Simulation summary

α-CoSO₄ (spin-restricted) was studied in r²SCAN, where its volume equals 10.1 Å³/atom. In experiments on CoSO4 (Pnma), the volume is 11.45 Å³/atom (diffraction).
Within optB86b-vdW, tetragonal SrCaO₄ (space group I422) (under uniaxial strain of +3% in the [001] direction) is found to have a volume of 12.9 Å³/atom.
orthorhombic MoWNbSi₆ (space group Imm2) was studied in GGA-PBE, where its volume equals 14.0 Å³/atom.
zinc-blende HgTe was studied in SevenNet-0+D3(BJ) (machine-learned potential), where its volume equals 35.3 Å³/atom. Experiment gives it a volume of 33.50 Å³/atom (diffraction).
Within MACE-MPA-0 (machine-learned potential), orthorhombic NiHfSi₂ (space group Pmn2₁) (under uniaxial strain of +1.5% in the [100] direction) is found to have a volume of 14.1 Å³/atom.
tetragonal SnAl₂SrO₆ (space group I-42m) was studied in PET-MAD-S 1.6 (machine-learned potential), where its volume equals 10.3 Å³/atom.
Within r2SCAN+D3(BJ)-ATM, trigonal Al₃YLa₂O₉ (space group P-3m1) (under uniaxial strain of -0.8% in the [11-20] direction) is found to have a volume of 10.5 Å³/atom.
Within DFT-LDA, cubic Co₄MoTi (space group F-43m) is found to have a volume of 11.4 Å³/atom.
tetragonal Pd₇Co₂Fe₃ (space group P-4m2) was studied in GGA-PBEsol, where its volume equals 13.3 Å³/atom.
Within PET-OMAD-S (machine-learned potential), monoclinic GaInAs₂ (space group Pm) is found to have a volume of 25.4 Å³/atom.
Within GGA-PBE, tetragonal Al₄CuRu (space group I422) is found to have a volume of 15.5 Å³/atom.
Within PET-OMat-S (machine-learned potential), orthorhombic Sn₂S₃Se (space group Ima2) is found to have a volume of 25.1 Å³/atom.
Within GGA-PBE, monoclinic TiSiO₄ (space group P2) ((010)-plane biaxial strain: +3%) is found to have a volume of 17.3 Å³/atom.
Within DFT-LDA, orthorhombic GeSi₄C (space group Imm2) is found to have a volume of 16.7 Å³/atom.
Within r²SCAN, tiemannite (HgSe) ((001)-plane biaxial strain: +2.4%) is found to have a volume of 30.0 Å³/atom. In experiments on unstrained HgSe (F-43m), the volume is 27.98 Å³/atom (diffraction).
Within GGA-PBEsol, cuprite Cu₂O ((001)-plane biaxial strain: +4.5%) is found to have a volume of 12.6 Å³/atom. When unstrained Cu2O (Pn-3m) is measured, the volume is 12.96 Å³/atom (diffraction).
Within PET-MAD-S 1.6+D3(BJ) (machine-learned potential), hexagonal Al₂InN₃ (space group P6₃mc) is found to have a volume of 11.9 Å³/atom.
Within GGA-PBE, monoclinic Cu₄AgAs₃S₄ (space group Pm) (at 2 GPa) is found to have a volume of 19.5 Å³/atom.
SiZrO4 (space group P-4m2) (at 3 GPa) was studied in PET-OMat-S (machine-learned potential), where its volume equals 10.3 Å³/atom. In experiments on SiZrO4 (I41/amd) at ambient pressure, the volume is 10.94 Å³/atom (diffraction).
Zn2SeTe (space group R3m) was studied in r²SCAN, where its volume equals 25.4 Å³/atom.
Ca2PtZn (space group Amm2) (-1.6% uniaxial strain along [010]) was studied in GGA-PBE, where its volume equals 24.7 Å³/atom.
trigonal Ga₂InP₃ (space group P3m1) ((11-20)-plane biaxial strain: -3.6%) was studied in GFN1-xTB (tight binding), where its volume equals 22.5 Å³/atom.
trigonal Zn₂CdMgO₄ (space group P3m1) (under uniaxial strain of -1% in the [11-20] direction) was studied in GGA-PBE, where its volume equals 13.4 Å³/atom.
tetragonal GaAlSc₄N₆ (space group P4/nmm) ((100)-plane biaxial strain: -1.5%) was studied in PET-OMAD-S (machine-learned potential), where its volume equals 10.3 Å³/atom.